formula	space group	system	experiment	method	remark	result
Y2Se3	R-3c	-	-	r2SCAN+rVV10	-	E_f -2.16 eV per atom
B12MnSi2	Pnma, #62	-	-	r2SCAN	-	V/N 9.3 Å³ per atom
CaO6SrV2	Pmc21, #26	-	-	r2SCAN	the magnetic order is undecided	largest site-resolved magnetic moment 0.80 μ_B; magnetization 0.21 T; spin polarization ratio at the Fermi energy (absolute value) 100 %; magnetic energy difference ΔE = E_other − EFM (lowest-energy other order) 2 meV per magnetic atom
Co3Pt	Pmmn, #59	-	-	r2SCAN	-	magnetic moment per atom 1.51 μ_B/atom
Mo3Ni2O8	P63mc, #186	-	ordered moment 1.1 μB (hexagonal, polar honeycomb M2Mo3O8 type, single crystal, for Ni, 2 K, single-crystal neutron diffraction)	r2SCAN	-	largest site-resolved magnetic moment 1.64 μ_B; magnetization 0.33 T; magnetic energy difference ΔE = E_other − EFM (lowest-energy other order) 2 meV per magnetic atom
CuNi3Pd4	P4mm, #99	-	-	r2SCAN	-	compression modulus 189 GPa
FePdW2	P4/nmm, #129	-	-	r2SCAN	-	E_f 0.20 eV per atom
BiNi2AlO6	Pnma	-	-	r2SCAN+U+rVV10	-	V/N 11.2 Å³ per atom
MgSe3Zr	Fddd, #70	-	-	r2SCAN+rVV10	-	V/N 24.1 Å³ per atom
ordered NiTe0.5S0.5	Pmmn, #59	-	-	r2SCAN+rVV10	-	V/N 16.4 Å³ per atom
CuLa2O6Ti	C2/c, #15	-	-	HSE06	-	largest site-resolved magnetic moment 0.68 μ_B; magnetization 0.00 T; magnetic energy difference ΔE = E_other − EFM (lowest-energy other order) -125 meV per magnetic atom
FeO6Si2	C2, #5	-	-	r2SCAN+U	-	E_f -2.35 eV per atom
Co3Ni4Pt	Amm2, #38	-	-	r2SCAN	-	elastic shear modulus 78 GPa; Young's modulus 211 GPa
BeV2O6	P2	(111) surface	-	r2SCAN	may be polar	γ_surf 0.95 J/m^2
Ba6CeO8	Fm-3m, #225	-	-	HSE06	-	E_f -2.77 eV per atom
Y2Sc2ZrP3	P21/m	-	-	r2SCAN+rVV10	-	E_f -1.30 eV per atom